PET-OMat-S (machine-learned potential) run on L10 PtMn (remark: doubtful: it relaxed to a cell whose proportions differ from the given one's by over 8%) finished: volume per atom = 15 Å³ per atom [expt.: volume 14.66 Å³/atom (diffraction)]
DFT (LDA) run on BiCl3, sheet finished: ionization potential = 7.8 eV
DFT (LDA) run on Cd6S3SeTe2 (space group No. 156), +1% biaxial strain in the (11-20) plane finished: energy difference ΔE with respect to the unstrained lattice = 1.165 meV atom⁻¹, avg. in-plane stress (+ = tension) = 0.740 GPa
DFT-PBEsol run on Hf3TiSi4 (space group Cmmm) finished: density of states within about 0.2 eV of the Fermi energy = 0.275 states/eV per atom
PET-OMat-S (machine-learned potential) run on MgSn3 (space group No. 194) (remark: without LO-TO splitting) finished: top zone-centre optical mode = 153 cm-1
DFT-PBE run on Al2NTe (space group No. 166) finished: volume per atom = 16 Å³ per atom
MACE-MPA-0 (machine-learned potential) run on Ti3Co3Ge2Si (space group P-62m) finished: elastic modulus C44 = 109.3 GPa, Voigt-Reuss-Hill Poisson ratio ν_VRH = 0.327, polycrystalline longitudinal sound velocity = 6.401 km/s, polycrystalline transverse sound velocity = 3.245 km/s, Debye characteristic temperature from elastic data = 454.9 K
HSE06@PBE run on In2CdS4 (space group Fd-3m) finished: calculated band gap = 2.4 eV [expt.: band gap 2.35 eV (single crystal, room-temperature optical absorption)]
PBE+D3(BJ) run on Ga3PAs2 (space group No. 44) finished: calculated band gap = 0.6 eV
hybrid DFT (HSE06) run on CuIn2PS2 (space group No. 119), at 6 GPa finished: calculated band gap = 1.2 eV
DFT-PBEsol run on InAgO (space group No. 67) (remark: doubtful) finished: b-axis lattice constant = 8.656 Å
PET-OMat-S (machine-learned potential) run on InPb (space group No. 221), on the lattice of LiPb finished: polycrystalline shear modulus in the Voigt-Reuss-Hill approximation = 15.53 GPa, E_VRH = 44.68 GPa, elastic modulus C11 = 124.6 GPa, elastic modulus C12 = 119.5 GPa, elastic modulus C44 = 40.28 GPa, Voigt-Reuss-Hill Poisson ratio ν_VRH = 0.439